DFT results

Task: estimate the r2SCAN result for the (111) facet of cubic Cu₇SnS₈ (F4̄3m).
Answer: surface energy 0.39 J/m²

Task: estimate the HSE06+D3 result for orthorhombic CuHgSeI (Pmma).
Answer: calculated band gap 1.88 eV

Task: estimate the r2SCAN+U result for orthorhombic MgFe₂PdO₆ (Pna2₁).
Answer: shear modulus 54 GPa and Young's modulus 143 GPa

Q: What does r2SCAN give for monoclinic BaSrMg₄BiAs₃ (C2/m)?
A: The net magnetic moment is 0.00 μB per atom.

Q: What does r2SCAN with independent particles and HSE06's gap, where absorption reaches 1 per μm give for Y3Zr9Pt9Au3Sb16 (R3) (remark: by direct transitions alone, 0.26 eV above the indirect gap)?
A: The photon energy at which absorption reaches 1 per μm is 1.25 eV.

Task: estimate the r2SCAN result for tetragonal Ba₂Ta₅O₉ (P4/mmm).
Answer: shear modulus 127 GPa and Young's modulus 316 GPa

Q: What does r2SCAN, at 300 K with vibrations give for tetragonal Na₅Nd₄Si₄O₁₆F (I4̄)?
A: The volume at 300 K with vibrations by r2SCAN is 13.18 Å³ per atom.

Q: What does a photodiode's simulation (drift-diffusion, with HSE06's gap and AMSET on r2SCAN's bands) give for β-gallium(II) sulfide (P6₃/mmc) (remark: for evenly absorbed light, since the calculation absorbs none)?
A: The photodiode bandwidth is 22.87 GHz and the saturation current density is 5451.8 A/cm².

Q: What does isotropic Eliashberg theory in r2SCAN give for tetragonal HfTaCN (P4/mmm)?
A: The superconducting temperature by isotropic Eliashberg theory is 11.9 K.

Q: What does HSE06 give for tetragonal Zr₂FeNiSb₂ (I4̄2d)?
A: The calculated band gap is 0.94 eV.

Q: What does HSE06 give for monoclinic ZnAs₆ (Cm)?
A: The calculated band gap is 0.38 eV.

Q: What does G₀W₀@r2SCAN give for SrTa2O6 (Amm2)?
A: The complexity factor of the electrons by G0W0 is 3.2, the electron mass by G0W0, in the lightest direction is 0.38 mₑ, the electron mass by G0W0, in the heaviest direction is 23.9 mₑ, the assured complexity factor of the electrons by G0W0 is 3.2 and the assured density-of-states mass of the electrons by G0W0 is 1.69 mₑ.

Task: estimate the HSE06 with independent particles result for rhombohedral RbPd₂Te₃ (R3̄m) (wavelength: 248).
Answer: absorption coefficient at 248 nm on HSE06's bands 44.69 per μm and electronic permittivity by independent particles on HSE06's bands 12.88

Experimentally, GaN (P63mc) has an electronic permittivity of 5.47 (from refractive index squared).
Task: estimate the HSE06, on the structure from r2SCAN result for GaN (P63cm).
Answer: electronic permittivity in HSE06 4.06

Q: What does phonons at Γ and the response to a field (r2SCAN+rVV10) give for orthorhombic CsInSb₂As₂ (C222₁) (temperature: 600, bands: hse06, carriers: electrons, doping: 19)?
A: The static permittivity, as AMSET was given it is 11.3 and the polar phonon's effective energy is 12 meV.

Measurements on Li12Al3Si4 (I-43d) find a volume of 15.76 Å³/atom (diffraction).
Q: What does r2SCAN give for cubic Li₁₂Al₃Si₄ (I4̄3d)?
A: The volume is 15.2 Å³ per atom.

Task: estimate the HSE06 result for rhombohedral Ba₄AgHgSnSb (R3m).
Answer: calculated band gap 0.22 eV

Task: estimate the r2SCAN+U result for tetragonal LiMnCrO₄ (P4₁22).
Answer: net magnetic moment 0.00 μB per atom

Q: What does r2SCAN+U with independent particles and r2SCAN+U's gap give for monoclinic LiYVWO₆ (P2₁)?
A: The spread of the onset of absorption between polarisations is 0.11 eV, the electronic permittivity by independent particles is 7.28, the absorption coefficient at 589 nm is 8.93 per μm and the limiting solar efficiency of a film 30 nm thick is 14.6 %.

Task: estimate the r2SCAN+rVV10 result for PbBi3 (R-3m).
Answer: bulk modulus 50 GPa

Task: estimate the r2SCAN+rVV10 result for LiIn4AlSe3S5 (R3m).
Answer: net magnetic moment 0.00 μB per atom

Q: What does r2SCAN+D4 give for the (101) facet of orthorhombic AsOCl (arsenic oxychloride) (P2₁2₁2₁)?
A: The surface energy is 0.13 J/m².

Q: What does r2SCAN+rVV10 give for the (100) surface of AgHgCdInS4 (Pc)?
A: The surface energy is 0.49 J/m².

Q: What does r2SCAN with the gap of HSE06, with independent particles give for TmSiO (P63mc)?
A: The film's extinction coefficient k at 365 nm is 1.36 and the film's refractive index n at 365 nm is 4.20.

Task: estimate the AMSET without the carriers' screening of phonons (r2SCAN's bands fitted to HSE06's, with spin-orbit coupling) result for NbTe3Br (C2/c) (temperature: 600, bands: hse06, carriers: electrons, doping: 19).
Answer: share of polar phonons in the pure crystal's scattering of electrons at 600 K 85 %, rate at which polar phonons scatter electrons in the pure crystal at 600 K 91.2 per ps and Seebeck coefficient with 10¹⁹ electrons per cm³ at 600 K by AMSET -453 μV/K

Task: estimate the AMSET without the carriers' screening of phonons (r2SCAN's bands fitted to HSE06's, with spin-orbit coupling) result for orthorhombic Sr₅Al₂Sb₆ (Pbam) (temperature: 300, bands: hse06, carriers: electrons, doping: 19).
Answer: Seebeck coefficient with 10¹⁹ electrons per cm³ at 300 K by AMSET -250 μV/K, peak power factor with electrons at 300 K by AMSET 8.4 μW/(cm K²), peak power factor with electrons at 300 K by AMSET along the best axis 12.5 μW/(cm K²), ratio of the best axis's peak power factor with electrons at 300 K by AMSET to the worst axis's at that doping 39.2 and peak figure of merit with electrons at 300 K for an assumed lattice 0.22

Q: What does r2SCAN give for the (110) surface of Zr6S (F222)?
A: The surface energy is 1.61 J/m².

Task: estimate the r2SCAN result for tetragonal Hf₂CoCuSn₂ (P4̄m2).
Answer: Debye mean of the sound speeds 3.08 km/s, highest sound speed in any direction 4.92 km/s, lowest sound speed in any direction 2.69 km/s, acoustic impedance of a polycrystal 49.9 MRayl and least lattice thermal conductivity at 300 K by Cahill's model 0.74 W/(m K)

Q: What does r2SCAN+D4 with the gap of HSE06, with independent particles give for trigonal Li₄Au₂Te₃ (P3̄m1)?
A: The film's extinction coefficient k at 248 nm is 1.42 and the film's refractive index n at 248 nm is 2.90.

Task: estimate the r2SCAN+rVV10 result for monoclinic OsW₂Te₄ (C2/m).
Answer: calculated band gap 0.00 eV

In experiments on CaSnO3 (Pnma), the thermal conductivity is 0.0333 W/(cm K) (ceramic, 338.6 K, sample density 5.08 g/cm3, water absorption 0.57%, longitudinal heat flow).
Q: What does r2SCAN give for orthorhombic CaSnO₃ (calcium tin oxide) (Cmcm) (temperature: 300)?
A: The lattice thermal conductivity in its best direction at 300 K by the Boltzmann equation in r2SCAN is 18.69 W/(m K), the mean lattice thermal conductivity with one isotope of each element at 300 K by the Boltzmann equation in r2SCAN is 12.76 W/(m K), the share of the heat-carrying phonons' scattering that is by four-phonon collisions at 300 K by the Boltzmann equation in r2SCAN is 6.1 %, the free path beyond which half of the heat is carried at 300 K by the Boltzmann equation in r2SCAN is 25.5 nm, the lattice thermal conductivity along a at 300 K by the Boltzmann equation in r2SCAN is 18.69 W/(m K) and the lattice thermal conductivity along b at 300 K by the Boltzmann equation in r2SCAN is 7.52 W/(m K).

Q: What does AMSET without the carriers' screening of phonons (r2SCAN's bands fitted to HSE06's, with spin-orbit coupling) give for Mg5SiSb2 (R-3m) (temperature: 300, bands: hse06, carriers: electrons, doping: 19)?
A: The Seebeck coefficient with 10¹⁹ electrons per cm³ at 300 K by AMSET is -194 μV/K, the peak power factor with electrons at 300 K by AMSET is 12.8 μW/(cm K²), the peak power factor with electrons at 300 K by AMSET along the best axis is 13.9 μW/(cm K²), the ratio of the best axis's peak power factor with electrons at 300 K by AMSET to the worst axis's at that doping is 1.3 and the peak figure of merit with electrons at 300 K for an assumed lattice is 0.29.